Computed values

Sb2AsS2 in No. 12 (at 1 GPa) was studied in optB88-vdW (remark: doubtful: the gap is so narrow that the bands may be crossed or inverted), where its calculated Eg^dir equals 0.272 eV.
Within HSE, In2Al2SbAs3 in No. 115 (+1.5% uniaxial strain along [001]) is found to have a calculated Eg^dir of 0.947 eV, an E_strain of 1.133 meV atom⁻¹ and a uniaxial stress (tension positive) of 0.909 GPa.
Within HSE, β-Ga2O3 (-1.5% biaxial strain in the (010) plane) is found to have a calculated Eg^dir of 4.303 eV, an E_strain of 5.652 meV atom⁻¹ and a half-trace of the in-plane stress tensor (compression negative) of -5.806 GPa. Experiment gives unstrained Ga2O3 (β, C2/m) a smallest direct gap of 4.9 eV (ARPES).
Ba2TlIO6 in No. 146 (on the lattice of Sr2TlIO6) was studied in HSE, where its calculated Eg^dir equals 3.103 eV.
Within PBE0, sodium rhodium sulfide (NaRhS2) in No. 164 is found to have a calculated Eg^dir of 2.977 eV.
AgZn2InS4 in I-42m was studied in HSE, where its calculated Eg^dir equals 2.179 eV and its hole effective mass (harmonic mean over directions) equals 0.429 m0.
Within HSE, Cs2GeF2Cl4 in No. 139 (at 2 GPa) is found to have a calculated Eg^dir of 4.266 eV.
Within r²SCAN, PbZrO3 in Ima2 is found to have a calculated Eg^dir of 2.647 eV.
lead tin mercury sulfide (Pb2Sn2HgS5) in No. 8 (-0.75% biaxial strain in the (010) plane) was studied in HSE, where its calculated Eg^dir equals 1.004 eV, its E_strain equals 0.858 meV atom⁻¹ and its half-trace of the in-plane stress tensor (compression negative) equals -0.717 GPa.
Within GGA-PBEsol, yttrium niobium oxide (YNbO4) in No. 12 is found to have a calculated Eg^dir of 3.890 eV. Experiment gives YNbO4 (C2/c) an optical gap of 4.3 eV (luminescence excitation spectrum).
Within HSE, 4H-SiC (-1% biaxial strain in the (10-10) plane) is found to have a calculated Eg^dir of 4.379 eV. Measurements on unstrained SiC (cubic, F-43m) find a smallest direct gap of 6.0 eV (300 K).
Within vdW-DF3-opt2, KO in P63/mmc is found to have a calculated Eg^dir of 2.266 eV.
LiMgTeI in No. 156 was studied in HSE, where its calculated Eg^dir equals 3.554 eV.
Ba2CdF6 in P-3m1 was studied in HSE, where its calculated Eg^dir equals 7.168 eV.
Within r²SCAN, rubidium potassium sodium sulfide (RbK3Na4S4) in No. 107 (+1.8% shear strain between [100] and [001]) is found to have a calculated Eg^dir of 3.098 eV.
magnesium silicide (Mg2Si) in No. 225 was studied in DFT-LDA, where its calculated Eg^dir equals 1.970 eV. Experimentally, it has a smallest direct gap of 2.17 eV (roughly, at 77 K, by reflectivity).